DFT results

orthoferrite TbFeO3 / RPBE / electronic permittivity 9.85; vs experiment: electronic permittivity 4.81 (orthorhombic perovskite, single crystal, along c, 300 K, infrared reflectivity fit)
rocksalt KCl / PBEsol / electronic permittivity 2.38; vs experiment: electronic permittivity 2.22 (square of refractive index)
tetragonal spinel LiZnNbO4 / HSE06 / electronic permittivity 3.90
ferroelectric LiNbO3 (R3c), on the r2SCAN+rVV10 structure / r2SCAN / electronic permittivity 4.94; vs experiment: electronic permittivity 4.5 (single crystal, at 1060 nm, square of refractive index at 1.06 um)